LDA gives hexagonal HfMoN₂ (No. 187) a density of states within about 0.4 eV of the Fermi level of 0.571 states/eV per atom.
optB88-vdW gives a Nb_Mo center in trigonal TaMoSe₃Te (No. 156) (1 in 4) (remark: doubtful) a density of states within about 0.4 eV of the Fermi level of 0.567 states/eV per atom.
r²SCAN gives a Sc_Ge[0] center in hexagonal ScAuGe (No. 186) (36-atom cell) (remark: doubtful: the average over energy may be far from the value at the Fermi level itself, and can even change the other way) a density of states within about 0.4 eV of the Fermi level of 0.231 states/eV per atom.
WC predicts that hexagonal MoSiC₂ (No. 186) has a density of states within about 0.4 eV of the Fermi level of 0.433 states/eV per atom.
LDA predicts that Ge3C (R3m) has a density of states within about 0.4 eV of the Fermi level of 0.156 states/eV per atom.
GGA-PBEsol predicts that hexagonal LaPt₅ (No. 191) has a density of states within about 0.4 eV of the Fermi level of 0.672 states/eV per atom.
GGA-PBEsol predicts that a neutral Te vacancy (site 4 of 4) in In2Te3 (Immm) (30-atom cell) has a density of states within about 0.4 eV of the Fermi level of 0.441 states/eV per atom.
GGA-PBE predicts that N substituting for O in La6In2CO (P4/mmm) (1 in 4) has a density of states within about 0.4 eV of the Fermi level of 0.661 states/eV per atom.
GGA-PBEsol predicts that tetragonal CoIr (No. 123) has a density of states within about 0.4 eV of the Fermi level of 1.335 states/eV per atom, a spin polarisation near the Fermi level of -6.05 %, a shear modulus (Hill average) of 188.8 GPa, a Young's modulus (Hill average) of 473.5 GPa, a largest spin moment on one atom of 0.814 μB and a Poisson's ratio (Hill average) of 0.254.
GGA-PBEsol gives hexagonal ordered TiTe₀.₂₅S₀.₇₅ (No. 187) a density of states within about 0.4 eV of the Fermi level of 0.634 states/eV per atom.
GGA-PBEsol gives a Zr_Nb center in trigonal TaNbCN (No. 156) (25% Zr) a density of states within about 0.4 eV of the Fermi level of 0.392 states/eV per atom.
PW91 predicts that a Cl_C center in vanadium aluminum carbide MAX phase (No. 194) (12.5% Cl) has a density of states within about 0.4 eV of the Fermi level of 0.612 states/eV per atom.
In experiments on LaFeO3 (Pnma), the ordered moment is 4 μB (for Fe, 290 K, neutron powder diffraction). GGA-PBEsol predicts that LaFeO3 (R-3c) has a density of states within about 0.4 eV of the Fermi level of 0.529 states/eV per atom, a spin polarisation near the Fermi level of -60.91 % and a largest spin moment on one atom of 2.592 μB.
LDA gives an In_Mo center in hexagonal TiMoTe₄ (No. 187) (1 in 4) a density of states within about 0.4 eV of the Fermi level of 0.696 states/eV per atom.
LDA predicts that rhombohedral PdAu (No. 166) (under +0.8% of biaxial strain in the (0001) plane ({111} on the underlying cubic axes)) has a density of states within about 0.4 eV of the Fermi level of 0.641 states/eV per atom.
GGA-PBE gives Ti2TaNbO8 (Pm) (remark: doubtful) a density of states within about 0.4 eV of the Fermi level of 0.460 states/eV per atom.